Q: What does r²SCAN give for Cd3Dy [No. 63]?
A: The shear modulus μ is 26.3 GPa, the Young's modulus of elasticity is 69.5 GPa, the Poisson ratio is 0.32, the mass density is 8.97 g/cm³, the bulk modulus under hydrostatic loading is 63.7 GPa and the universal anisotropy index (5G_V/GR + KV/KR − 6) is 1.6.

Measurements on Ca2GeS4 (orthorhombic, Pnma) find a density of 2.66 g/cm³ (calculated from X-ray cell).
Task: estimate the r2SCAN+rVV10 result for Ca2GeS4 [No. 70].
Answer: shear modulus μ 20.7 GPa, Young's modulus of elasticity 54.8 GPa, Poisson ratio 0.32, mass density 2.70 g/cm³, bulk modulus under hydrostatic loading 51.1 GPa and universal anisotropy index (5G_V/GR + KV/KR − 6) 0.55

Task: estimate the r²SCAN result for Na5CuO2Te [P4/mmm].
Answer: shear modulus μ 16.8 GPa, Young's modulus of elasticity 43.7 GPa, Poisson ratio 0.30, mass density 3.06 g/cm³, bulk modulus under hydrostatic loading 35.6 GPa and universal anisotropy index (5G_V/GR + KV/KR − 6) 0.62

Q: What does r²SCAN give for Bi2Mg7Sn2 [No. 65]?
A: The shear modulus μ is 21.7 GPa, the Young's modulus of elasticity is 53.7 GPa, the Poisson ratio is 0.24, the mass density is 4.38 g/cm³, the bulk modulus under hydrostatic loading is 33.7 GPa and the universal anisotropy index (5G_V/GR + KV/KR − 6) is 0.66.

Measurements on BPS4 (I222) find a density of 1.98 g/cm³ (α, orthorhombic, experimental, not X-ray).
Q: What does r2SCAN+rVV10 give for BPS4 [No. 23]?
A: The shear modulus μ is 9.7 GPa, the Young's modulus of elasticity is 25.0 GPa, the Poisson ratio is 0.29, the mass density is 2.17 g/cm³, the bulk modulus under hydrostatic loading is 12.8 GPa and the universal anisotropy index (5G_V/GR + KV/KR − 6) is 28.

Measurements on Ni5Zr (F-43m) find a Young's modulus of 250.2 GPa (polycrystal, film, nanoindentation).
Task: estimate the r²SCAN result for AuBe5-type Ni5Zr.
Answer: shear modulus μ 97.6 GPa, Young's modulus of elasticity 251 GPa, Poisson ratio 0.29, mass density 8.70 g/cm³, bulk modulus under hydrostatic loading 197 GPa and universal anisotropy index (5G_V/GR + KV/KR − 6) 0.05

Task: estimate the r²SCAN result for La5RuSi2 [No. 55].
Answer: shear modulus μ 25.0 GPa, Young's modulus of elasticity 64.9 GPa, Poisson ratio 0.30, mass density 6.19 g/cm³, bulk modulus under hydrostatic loading 52.5 GPa and universal anisotropy index (5G_V/GR + KV/KR − 6) 0.25

Q: What does r²SCAN give for AuBaSn3 [No. 107]?
A: The shear modulus μ is 23.0 GPa, the Young's modulus of elasticity is 60.6 GPa, the Poisson ratio is 0.32, the mass density is 8.02 g/cm³, the bulk modulus under hydrostatic loading is 56.0 GPa and the universal anisotropy index (5G_V/GR + KV/KR − 6) is 0.15.

Task: estimate the r²SCAN result for Ti4Co2Ni3 [C2/m].
Answer: shear modulus μ 53.7 GPa, Young's modulus of elasticity 145 GPa, Poisson ratio 0.35, mass density 6.91 g/cm³, bulk modulus under hydrostatic loading 159 GPa and universal anisotropy index (5G_V/GR + KV/KR − 6) 1.6

Task: estimate the r2SCAN+rVV10 result for SSe2Zr [No. 11].
Answer: shear modulus μ 19.0 GPa, Young's modulus of elasticity 48.6 GPa, Poisson ratio 0.28, mass density 4.97 g/cm³, bulk modulus under hydrostatic loading 32.9 GPa and universal anisotropy index (5G_V/GR + KV/KR − 6) 4.6

Task: estimate the r²SCAN result for Ga2La3Pd4 [No. 12].
Answer: shear modulus μ 21.4 GPa, Young's modulus of elasticity 59.4 GPa, Poisson ratio 0.39, mass density 8.15 g/cm³, bulk modulus under hydrostatic loading 85.3 GPa and universal anisotropy index (5G_V/GR + KV/KR − 6) 0.81

Q: What does r²SCAN give for LaRh4Sr [No. 216]?
A: The shear modulus μ is 44.3 GPa, the Young's modulus of elasticity is 120 GPa, the Poisson ratio is 0.35, the mass density is 9.38 g/cm³, the bulk modulus under hydrostatic loading is 132 GPa and the universal anisotropy index (5G_V/GR + KV/KR − 6) is 0.20.